First-principles data

Formula; Space group; Theory; Remark; Atomic volume [Å³ per atom]; expt.
Ba2YCu4O8; Cmmm; vdW-DF3-opt2; -; 13.4; volume 13.47 Å³/atom (diffraction)
gadolinium orthoferrite perovskite; -; DFT-PBE; -; 11.7; volume 11.50 Å³/atom (diffraction)
Ba(IO3)2·H2O; No. 15; r²SCANh; -; 14.9; volume 14.91 Å³/atom (diffraction)
inverse spinel copper ferrite; No. 74; revPBE; -; 11.0; -
Na2In2SiS6; No. 9; rVV10; -; 25.0; volume 24.43 Å³/atom (293 K, diffraction)
lithium barium gallium selenide LiBa4Ga5Se12; No. 114; r²SCANh; -; 27.9; volume 27.35 Å³/atom (93 K, diffraction)
Bi2WO6; Pca21; vdW-DF2; -; 15.4; volume 13.53 Å³/atom (296 K, diffraction)
BaHgS2; Pmc21; optB88-vdW; -; 28.2; volume 27.86 Å³/atom (296 K, diffraction)
Rb(H2SeO3)(HSeO3); P212121; optB88-vdW; -; 13.6; volume 13.74 Å³/atom (diffraction)
cobalt iron silicide Co2FeSi; No. 225; OFR2; -; 10.8; -
fcc strontium; -; vdW-DF-cx; -; 52.2; volume 56.32 Å³/atom (diffraction)
Eu2O2(SO4); C2/c; DFT-PBEsol; -; 12.2; volume 12.36 Å³/atom (diffraction)
C15 LuFe2; -; r²SCANh; -; 16.4; -
K2NiF4-type distrontium ruthenate; -; BEEF-vdW; -; 14.2; volume 13.64 Å³/atom (diffraction)
α-tellurium dioxide; No. 92; B3LYP; -; 16.4; volume 14.66 Å³/atom (diffraction)
KY(TeO3)2; Pnma; PBE+D3; -; 17.4; volume 17.39 Å³/atom (298 K, diffraction)
bismuth thiophosphate; No. 73; HSEsol; -; 23.6; volume 24.13 Å³/atom (diffraction)
Bi12TiO20; I23; BEEF-vdW; -; 17.1; volume 16.09 Å³/atom (293 K, diffraction)
rubidium hexaiodotellurate; No. 225; DFT-r2SCAN; -; 45.4; -
beta-K2SO4-type thallium selenate; -; HSEsol; it relaxed far from the starting structure; 18.8; volume 18.84 Å³/atom (291 K, diffraction)
cubic Laves phase NdIr2; -; revPBE+D3; -; 18.2; volume 18.33 Å³/atom (diffraction)
neodymium zirconate; No. 227; vdW-DF3-opt2; -; 13.9; volume 13.86 Å³/atom (diffraction)
colquiriite-type LiSAF; -; rev-vdW-DF2; -; 12.9; -
Sr3Cu2Sc2O5S2; No. 139; r²SCAN+D4; -; 15.2; volume 15.42 Å³/atom (diffraction)